[PBE] HZO (HfZrO₄) in I4̄m2, (100) facet, 8.0 Å slab: γ_surf = 0.90 J m⁻²
[PBEsol+D3(BJ)] SnSi₃O₈ in Cmmm, substitutional Ag impurity at the Si site (site 2 of 2), 1 in every 6 substituted (remark: doubtful): net spin magnetic moment per cell = 0.500 μB, largest atomic spin magnetic moment = 0.159 μB
[LDA] ZrTiPt₂Si₂ in Pmn2₁ (remark: doubtful: it includes the strain energy of another functional's geometry): formation energy = -1.14 eV atom⁻¹
[r2SCAN] cobalt (Co) in Fm3̄m, neutral lattice vacancy, 27-atom cell, chemical potentials of the pure elements: E_f = 1.73 eV; vs measured: Co (fcc, Fm-3m): vacancy formation energy = 1.25 eV (polycrystal, 833 to 1333 K, inferred from quenched-in internal friction, attribution to single vacancies uncertain, quenching)
[LDA] chalcopyrite ZnSnP2 in I-42d, (110) surface, 5.9 Å film: IP = 5.33 eV; vs measured: ZnSnP2 (I-42d): ionisation energy = 5.2 eV
[PBE] CaCu₂O₂ in I4₁/amd: atomic volume = 13.6 Å³ per atom
[PBEsol] Cs₂PtC₂(112̄0) slab in P3̄m1, 5.8 Å slab: IP = 1.04 eV
[r2SCAN] Pb₃S₂Se in P1̄, neutral Se-on-Pb antisite defect (next to 5 S and 1 Se), 36-atom supercell: mean outward displacement of first-shell atoms from the defect site = 0.080 Å, greatest distance moved by any host atom = 0.314 Å
[r²SCAN+rVV10] spinel cadmium chromium sulfide: K_0 = 93 GPa
[PBE] HfWO4 in Cmmm: K_0 = 234 GPa
[MACE-MPA-0 (machine-learned potential)] CoMg₄O₅ in Immm: atomic volume = 9.8 Å³ per atom
[LDA] MgZnO₂ in P4̄m2 (remark: doubtful: it includes the strain energy of another functional's geometry): ΔE_mix vs. F4̄3m ZnO and F4̄3m MgO = -13.60 meV atom⁻¹
[r2SCAN] Pt₃Ag₂(001) slab in C2/m, 9.0 Å slab: mean nearest-neighbor separation = 2.730 Å, film thickness (nucleus to nucleus) = 8.164 Å, shortest interatomic distance = 2.704 Å
[PBE] RuTiO₄(010) slab in Cmmm, 6.7 Å slab: net spin moment = 0.30 μ_B/atom
[PET-OMat-S (machine-learned potential)] YAgIn in I4mm: elastic stiffness coefficient c44 = 29.07 GPa, Poisson's ratio (Hill) = 0.335, longitudinal wave speed c_L in a polycrystal = 3.506 km s⁻¹, aggregate shear-wave velocity V_S = 1.746 km s⁻¹, Debye temperature from elastic constants = 203.1 K
[rSCAN] α-GeTe in R3m (remark: doubtful: it includes the strain energy of another functional's geometry): formation energy = -0.02 eV atom⁻¹; vs measured: formation enthalpy = -49.6 kJ/mol, or -0.257 eV per atom (at 298 K)